Calculated properties

Q: What does DFT-r2SCAN give for Ta on Sn's site next to a vacancy of O in rutile SnO2 (P42/mnm)?
A: The transition level above valence band (+3/+1) is 1.31 eV.

Q: What does DFT-r2SCAN give for a neutral Al monovacancy (VAl) in Ce-Ru-Al compound Ce₃Ru₄Al₁₂ (P6₃/mmc) (2b site (0, 0, 0.25), under Al-rich conditions)?
A: The unrelaxed formation energy is 2.41 eV and the change of net moment is 0.2 μB.

Q: What does r2SCAN+rVV10 give for a (210)-oriented surface of rock-salt SrTe (terminated by a half-occupied layer of SrTe, with SrTe beneath, from the bulk band edges)?
A: The electron affinity is 2.64 eV.
In experiments on SrTe (Fm-3m), the electron affinity is 2.4 eV (temperature dependence of conductivity and thermionic emission).

Q: What does DFT-r2SCAN give for TiCrAs (titanium chromium arsenide) (P6̄2m)?
A: The magnetic moment is 0.70 μB per atom.

Q: What does DFT-HSE06 give for C on P's site in hexagonal Li3P (P63/mmc)?
A: The transition level above valence band (+1/0) is 0.25 eV, the transition level below conduction band (+1/0) is 1.05 eV, the transition level above valence band (0/-1) is 0.89 eV and the transition level below conduction band (0/-1) is 0.41 eV.

Q: What does DFT-HSE06 give for a (301)-oriented surface of Ag₂PdF₄ (silver palladium fluoride) (I4/mmm) (terminated by 2 F (out of AgF₂), with Ag (out of AgF₂) and Pd beneath, from the bulk band edges)?
A: The ionization energy is 8.02 eV.

Q: What does DFT-r2SCAN give for a (112)-oriented surface of LaNiSi (lanthanum nickel silicide) (I4₁md) (Ni-terminated, with La beneath and, on the other side, Si-terminated, with La beneath)?
A: The mean surface energy is 1.11 J/m² and the mean tensile surface stress averaged over directions is 0.8 N/m.

Task: estimate the DFT-r2SCAN result for rock-salt MgSe (Fm-3m).
Answer: energy above hull 11 meV/atom, cohesive energy 3.58 eV/atom and density 4.18 g/cm³
Experimentally, it has a density of 4.21 g/cm³ (rock salt). Experimentally, MgSe (phase not stated) has a cohesive energy of 662 kJ/mol (heats of formation).